Computed values

- ordered Ga0.5Al0.5N, (110) slab, about 10 Å thick ({100} on the underlying cubic axes): HSE06@PBE calculated E_g 1.8 eV
- Ti2ZrCN2 in I4/mmm, #139: DFT (PBEsol) calculated E_g 0.0 eV
- MgGeN2 in P3m1, #156: hybrid DFT (HSE06) calculated E_g 1.3 eV [experiment: MgGeN2 (Pna21): band gap = 4.28 eV (film, optical transmittance)]
- (100) Li2AuNiO4 surface in I-4m2, #119, 6.5 Å film: DFT (r2SCAN) calculated E_g 0.0 eV
- (010) CoNiGe2 surface in Pmn21, #31, 10.7 Å film: DFT (PBE) calculated E_g 0.0 eV
- (11-20) SrCaSTe surface in R3m, #160, 4.4 Å film: PW91 calculated E_g 2.9 eV
- (100) Cd2ZnS2Se surface in I-4m2, #119, 4.1 Å film: rev-vdW-DF2 calculated E_g 1.9 eV
- W2Ta in P-3m1, (10-10) surface, 11.8 Å film: DFT (PBE) calculated E_g 0.0 eV
- WSSe in P-3m1, #164, nanosheet, 4 layers: HSE06@PBE calculated E_g 1.3 eV [experiment: WSSe (P3m1): optical gap = 1.9 eV (film, 1 layer, 0 K, photoluminescence)]
- (100) GeSc2SeTe3 surface in Imm2, #44, 14.5 Å film: DFT (r2SCAN) calculated E_g 0.7 eV
- (010) baddeleyite-type NbNO surface in P21/c, #14, 10.0 Å film: HSE06@PBE calculated E_g 1.9 eV [experiment: NbNO (P21/c): band gap = 2.1 eV (film)]
- Al2SeS in Pmn21, (100) surface, 7.5 Å film: DFT (PBE) calculated E_g 1.3 eV
- HfZrO4 in Pmmn, (100) surface, 7.1 Å film: DFT (LDA) calculated E_g 3.5 eV
- In3Ga2Sb5 in C2: DFT (PBE) calculated E_g 0.0 eV
- LiO4I in I41/a, #88, nanosheet, 1 layer: r2SCAN+D4 calculated E_g 3.1 eV
- (100) SnSi2CGe2 surface in Imm2, #44, 5.4 Å film: DFT (LDA) calculated E_g 0.0 eV
- (11-20) InGaAlAs3 surface in P3m1, #156, 6.2 Å film: HSE06@PBE calculated E_g 0.9 eV
- (11-20) Al3As2Sb surface in P3m1, #156, 4.1 Å film: DFT (PBEsol) calculated E_g 1.7 eV
- Ge4S2SeTe in Pm, #6, nanosheet, 2 layers: HSE06@PBE calculated E_g 1.3 eV
- (110) α-Li2O surface, 8.2 Å film: DFT (PBEsol) calculated E_g 3.5 eV [experiment: bulk Li2O (Fm-3m): band gap = 8.0 eV]
- (11-20) Hf2TiCN2 surface in P3m1, #156, 9.5 Å film: rev-vdW-DF2 calculated E_g 0.0 eV
- scheelite-type LuVO4: DFT (PBEsol) calculated E_g 2.5 eV [experiment: LuVO4 (I41/amd): band gap = 3.8 eV (single crystal)]
- (100) ordered CdSe0.5S0.5 surface in Pmn21, #31, 8.6 Å film: DFT (PBE) calculated E_g 1.5 eV
- (10-10) wurtzite AlAs surface, 6.9 Å film: WC calculated E_g 1.5 eV [experiment: bulk AlAs (F-43m): band gap = 2.16 eV (298 K)]